Simulation summary

Calculations on Ge4Si3 in R3m, no. 160 ((0001) in-plane biaxial strain of -3.6%) with PET-MAD-S 1.6 (machine-learned potential) yield a volume of 20.4 Å³ per atom.
With r2SCAN, we obtain for V5B2Si in I4/mcm, no. 140 (ε_biax = +1.6% in the (100) plane, all other strains zero) a theoretical band-gap energy of 0.00 eV.
Calculations on MgGeN2 (magnesium germanium nitride) in R3m, no. 160 ((0001) in-plane biaxial strain of -1.6%) with PBEsol yield a total energy per atom referenced to zero strain of 6.803 meV atom⁻¹ and a direction-averaged in-plane stress σip (positive for tension) of -5.684 GPa.
Calculations on a 2D slab of VSnS4 with r2SCAN yield a net magnetic moment μ of 0.16 μB per atom.
With WC, we obtain for δ3-molybdenum mononitride (+2% uniaxial deformation along [0001]) a DOS near EF (about ±0.4 eV) of 0.433 states/eV per atom.
Calculations on SrSnO3 (strontium stannate) in Pm-3m, no. 221 (using the SrRuO3 cell parameters) with PBE yield a theoretical band-gap energy of 2.43 eV. Experimentally, SrSnO3 (Pnma) has an optical gap of 3.88 eV (298 K, direct allowed, undoped sample, UV-visible absorption).
Calculations on MgSnN2 in R3m (+2% biaxial strain in the (11-20) plane) with PBEsol yield a theoretical band-gap energy of 0.00 eV. As measured, unstrained MgSnN2 (alloy, Fm-3m) has a band gap of 2.3 eV.
Calculations on PdNiSi in P-62m, no. 189 (+3% uniaxial deformation along [0001]) with PBEsol yield an a of 6.016 angstrom, a unit-cell edge length c of 3.548 angstrom, a ρ of 8.654 g/cm3, an average nearest-neighbor distance of 2.341 angstrom, a shortest bond length from Pd to its first coordination sphere of 2.425 angstrom and a longest center-to-vertex distance in the Pd coordination polyhedron of 2.765 angstrom.
With vdW-DF-cx, we obtain for MoRhNi2 in P3m1, no. 156 a theoretical band-gap energy of 0.00 eV.
Calculations on a 2D slab of Mo3S4Te2 (uniaxial Δa/a0 = +1.6%, with a the shortest lattice vector) with PBE (remark: doubtful) yield an E_vac − E_VBM of 4.79 eV.
With WC, we obtain for La3TiAl2O9 in Cmmm, no. 65 ((001) in-plane biaxial strain of +1.6%) a theoretical band-gap energy of 0.00 eV.
With LDA, we obtain for Pb2NbSnO6 in P4/mmm, no. 123 an E_form of -1.99 eV atom⁻¹.
With LDA, we obtain for AlBN2 in P-6m2, no. 187 (remark: doubtful: it includes the strain energy of another functional's geometry) an E_form of -0.73 eV atom⁻¹.
Calculations on PtS2 (platinum disulfide) in Fd-3m, no. 227 with HSE06@PBE yield a theoretical Eg^dir of 2.095 eV.
Calculations on 3C-SiC in F-43m with PBE+D3 yield an electron band mass of 0.29 m0. Measurements on SiC (F-43m) find an electron mass of 0.31 m_e (zincblende).
With PBEsol, we obtain for MgCdZn2O4 in P3m1 an electron band mass of 0.14 m0.